Computed values

orthorhombic tantalum boride (Ta5B6) (Cmmm, No. 65) by r²SCAN → volume 11 Å³/atom [expt.: volume = 10.61 Å³/atom (diffraction)]
trigonal magnesium niobium oxide (Mg4Nb2O9) (P-3c1, No. 165) by r2SCAN+rVV10 → volume 11 Å³/atom [expt.: volume = 10.79 Å³/atom (diffraction)]
TlCaPO4·6H2O (Pmn21) by r2SCAN+rVV10 → volume 10 Å³/atom
Sc3Ti2Si3 (P63/mcm) by r²SCAN → volume 18 Å³/atom
TbNi2Si2 (I4/mmm) by r²SCAN → volume 15 Å³/atom [expt.: volume = 14.90 Å³/atom (diffraction)]
Ca4ZrTi3Ge4O20 (P-1) by r²SCAN → volume 12 Å³/atom
Ga4SiSb2Se (I-42m) by r2SCAN+rVV10 → volume 26 Å³/atom
Ti4C3O (R-3m) by r²SCAN → volume 10 Å³/atom
Li2Mn3O7 (P-1) by r²SCAN → volume 10 Å³/atom
Ba5OS4 (I4) by rev-vdW-DF2 → volume 30 Å³/atom
HgTeSe2 (C2/m) by rev-vdW-DF2 → volume 28 Å³/atom
orthorhombic intermetallic Pd5Al2 (Cccm, No. 66) by r²SCAN → volume 15 Å³/atom
triclinic manganese iron tungsten oxide (Mn2FeWO6) (P1, No. 1) by r2SCAN+U → volume 11 Å³/atom
HgZn2Te3 (Imm2) by r2SCAN+rVV10 → volume 30 Å³/atom
orthorhombic intermetallic Ba2Bi3 (Immm, No. 71) by r²SCAN → volume 39 Å³/atom [expt.: volume = 38.43 Å³/atom (293 K, diffraction)]
rhombohedral lanthanum rhodium fluoride (LaRhF6) (R-3, No. 148) by r²SCAN → volume 16 Å³/atom